Calculated properties

| crystal | symmetry | case | method | remark | result | experiment |
|---|---|---|---|---|---|---|
| Ge$_{3}$Si$_{7}$W$_{5}$ | No. 42 | +2% uniaxial strain along [100], other dimensions held | PET-MAD-S 1.6 (machine-learned potential) | - | energy relative to the unstrained cell 6.983 meV/atom; uniaxial stress, positive in tension 7.995 GPa | - |
| Ge$_{2}$Sc$_{2}$Te$_{5}$ | No. 164 | -1.2% uniaxial strain along [11-20] | HSEsol | - | theoretical band gap 0.93 eV | - |
| aluminum tantalate | No. 115 | - | r2SCAN | - | volume 9.8 Å³ per atom | AlTaO4 (C2/m): volume = 11.73 Å³/atom (diffraction) |
| CoNi$_{4}$Si$_{10}$ (cobalt nickel silicide) | No. 71 | - | r2SCAN+rVV10 | doubtful: it includes the strain energy of another functional's geometry | formation energy -0.41 eV per atom | - |